- cubic KUTaO₆ (F4̄3m): r2SCAN meta-GGA volume 14.9 Å^3/atom
- hexagonal LuNiSn (P6̄2m): DFT (PBE) volume 19.3 Å^3/atom
- tetragonal NaMnBi (P4/nmm): r2SCAN+rVV10 volume 25.7 Å^3/atom
- rhombohedral ErOBr (R3̄m): DFT (PBE) volume 22.8 Å^3/atom
- tetragonal Li₅Sr₂Ni₂N₄ (I4/mmm): DFT (PBE) volume 15.9 Å^3/atom
- monoclinic MgSnP₂ (Cc): r2SCANh volume 27.8 Å^3/atom
- rhombohedral Ca₆Ni₇ (R3̄m): r2SCAN meta-GGA volume 18.8 Å^3/atom
- Li2Pt2S5 (C2/m): r2SCAN+rVV10 volume 17.7 Å^3/atom
- cubic Ba₂MnTiO₆ (Fm3̄m): r2SCAN+U volume 12.3 Å^3/atom
- trigonal Pb₂Bi₂Te₅ (P3̄m1): r2SCAN+rVV10 volume 34.6 Å^3/atom
- CrRuCl6 (R-3): r2SCAN+U volume 23.3 Å^3/atom
- CrVO4-type TiPO4 (Cmcm): r2SCAN+rVV10 volume 11.0 Å^3/atom; vs measured: volume 11.09 Å³/atom (diffraction)
- tetragonal YBe₂Si₂ (I4/mmm): r2SCAN meta-GGA volume 14.8 Å^3/atom
- cubic LiLuCd₂ (Fm3̄m): r2SCAN meta-GGA volume 21.4 Å^3/atom
- tetragonal KTlCl₄ (I4₁/a): r2SCAN+rVV10 volume 29.4 Å^3/atom; vs measured: volume 30.33 Å³/atom (diffraction)
- K3SbSe4 (R3c): r2SCAN+rVV10 volume 31.4 Å^3/atom; vs measured: volume 31.74 Å³/atom (diffraction)
- hexagonal cesium hydride (CsH) (P6/mmm): r2SCAN+rVV10 volume 32.5 Å^3/atom; vs measured: CsH (Fm-3m): volume 32.40 Å³/atom (diffraction)
- monoclinic BiTaO₃S (P2₁/m): DFT (PBE) volume 17.7 Å^3/atom
- tetragonal chromium(II) fluoride (CrF₂) (P4₂/mnm): r2SCAN+U volume 13.9 Å^3/atom; vs measured: CrF2 (P21/c): volume 12.96 Å³/atom (diffraction)
- orthorhombic Cs₂AgCl₄ (Cmmm): HSEsol volume 31.6 Å^3/atom
- monoclinic Si₃As₂P (P2/m): r2SCAN meta-GGA volume 27.7 Å^3/atom
- orthorhombic rubidium hydroxide (RbOH) (Amm2): r2SCAN+rVV10 volume 15.7 Å^3/atom
- rhombohedral Ba₂LaIrO₆ (R3̄): r2SCAN meta-GGA volume 15.7 Å^3/atom
- tetragonal CaVH₄ (P4/mmm), without spin polarization: r2SCAN meta-GGA volume 8.5 Å^3/atom
- orthorhombic Na₂CdZnSb₂ (Pmc2₁): DFT (PBE) volume 25.9 Å^3/atom
- cubic GdPd₆Tl (Fm3̄m): r2SCAN meta-GGA volume 16.9 Å^3/atom
- orthorhombic Sc₃TcC₄ (Immm): r2SCAN meta-GGA volume 11.6 Å^3/atom
- orthorhombic KCuCoS₃ (Cmcm): DFT (PBE) volume 19.3 Å^3/atom
- triclinic Fe₃F₈ (P1̄): r2SCAN+U volume 13.0 Å^3/atom
- tetragonal Ra₂Mn₂O₅ (I4/mmm): r2SCAN meta-GGA volume 14.6 Å^3/atom
- orthorhombic NbOsSi (Pnma): DFT (PBE) volume 15.1 Å^3/atom
- monoclinic NaCrH₄ (C2/c): r2SCAN meta-GGA volume 9.6 Å^3/atom